Q: What does r2SCAN+rVV10, for the best-conducting or the mean polarisation give for Sm2InGe2 (space group P4/mbm) (remark: above a zero of ε1 at 0.96 eV that is too damped to count)?
A: The Epl of the lowest plasmon mode (best-conducting or average polarization) is 14.45 eV.

Q: What does r²SCAN give for NdAg2Si2 (103) (space group I4/mmm, No. 139)?
A: The work function φ is 4.02 eV.

Q: What does HSE06 give for Sr2BeSi2O7 (space group P-42_1m, No. 113)?
A: The calculated min. direct gap is 6.99 eV and the bandgap calculated with spin–orbit coupling (SOC) is 6.80 eV.

Q: What does r²SCAN give for stannite Cu2ZnGeTe4?
A: The current spin polarisation (positive for majority spin) is 0.00 %, the ħω_p (minimum over directions) is 0.49 eV, the ħω_p (largest principal component) is 0.54 eV, the ρλ is 551.6 10⁻¹⁶ Ω m², the ρ × λ (best axis) is 536.6 10⁻¹⁶ Ω m² and the resistivity times electron mean free path along the axis where the product is largest is 584.4 10⁻¹⁶ Ω m².

Task: estimate the r2SCAN+rVV10 result for Pr3Bi2Te (space group C2/c, No. 15) (remark: 4f moments left out).
Answer: magnetic moment 0.00 μB/atom

Q: What does r²SCAN give for K5(CN2)3 (space group Im-3m, No. 229)?
A: The transparency bandwidth above the lowest plasmon energy is 4.84 eV, the spectral bandwidth of optical hyperbolicity is 0.00 eV, the chroma C* is 4, the L* colour parameter is 29, the colour coordinate a* is -1 and the CIELAB b* is -4.

Task: estimate the r2SCAN+U result for NiAsO3 (space group P-31m) (temperature: 300).
Answer: four-phonon contribution to the total scattering rate of heat-carrying phonons at 300 K (BTE, r2SCAN+U) 3.2 %, r2SCAN+U BTE phonon MFP at 50% thermal conductivity accumulation at 300 K 88.3 nm and gain in phonon thermal conductivity at 300 K with a single isotope per element (r2SCAN with a Hubbard U) 0.9 %

Task: estimate the r²SCAN result for Zn5In2S8 (space group P2, No. 3).
Answer: calculated min. direct gap 2.06 eV
In experiments on Zn5In2S8 (P3m1), the band gap is 2.88 eV (powder, diffuse reflectance).

Q: What does r²SCAN give for BaP8 (space group P-1, No. 2)?
A: The phononic thermal conductivity κph parallel to the crystallographic a axis at 300 K from the BTE at the r2SCAN level is 3.01 W/(m K), the b-axis lattice thermal conductivity at 300 K from the Boltzmann transport equation with r2SCAN is 3.22 W/(m K), the κL,c(300 K) from DFT (r2SCAN) + phonon BTE is 3.72 W/(m K), the r2SCAN BTE mean free path Λ50 at 50% thermal conductivity accumulation at 300 K is 68.3 nm, the κL (avg., isotopically pure, 300 K, r2SCAN-BTE) is 3.43 W/(m K) and the 4ph scattering rate Γ_4ph normalised by the total rate for heat-carrying modes at 300 K (BTE with r2SCAN force constants) is 5.7 %.

Q: What does r²SCAN give for Er3TlS (space group Pnma)?
A: The mass per unit volume is 9.65 g/cc, the decomposition energy (negative if stable) is 28 meV/atom and the density of states at the Fermi level is 0.50 per eV per atom.

Q: What does r²SCAN give for TiTa2Mo (space group Immm, No. 71)?
A: The spectral bandwidth of optical hyperbolicity is 0.00 eV, the chroma C* is 5, the L* colour parameter is 76.9, the colour coordinate a* is 5, the CIELAB b* is 2 and the minimum principal-axis plasma energy ħω_p,min is 4.80 eV.

Task: estimate the r²SCAN result for the (0001) surface of MgSnO3 (space group R3c) (remark: may be polar).
Answer: surface energy σ 1.80 J m⁻²

Q: What does r2SCAN+rVV10 give for gallium antimonide-I?
A: The ΔEf is -0.20 eV atom⁻¹.
As measured, it has a formation enthalpy of -41.8 kJ/mol (298 K).

Q: What does r²SCAN give for sodium orthosilicate (Na4SiO4) (space group P-1, No. 2)?
A: The average volume per atom is 12.6 A^3/atom.
In experiments on it, the volume is 12.71 Å³/atom (diffraction).

Q: What does r2SCAN+U give for SrMgCrF7 (12-1) (space group P2_1/c, No. 14)?
A: The surface energy σ is 0.55 J m⁻².

Q: What does r2SCAN+rVV10 give for CaHf(AsO4)2 (space group C2/m, No. 12)?
A: The ΔEf is -2.41 eV atom⁻¹.